Crystal & Symmetry & Method & Share of its atoms other than O and H that dissolve or leave as gas at pH 1 and 0.8 V [%] & Volume of the solids with oxygen that it turns into at pH 1 and 0.8 V, over its own & Driving force to decompose in water at pH 1 and 0.8 V [eV per atom] \\
\hline
BiPt2O4 & I41/a & a Pourbaix diagram (r2SCAN, with tabulated energies of ions and oxides) & 33 & 0.0 & 0.12 \\
rhombohedral PtTe & R-3m & a Pourbaix diagram (r2SCAN, with tabulated energies of ions and oxides) & 50 & 0.0 & 0.57 \\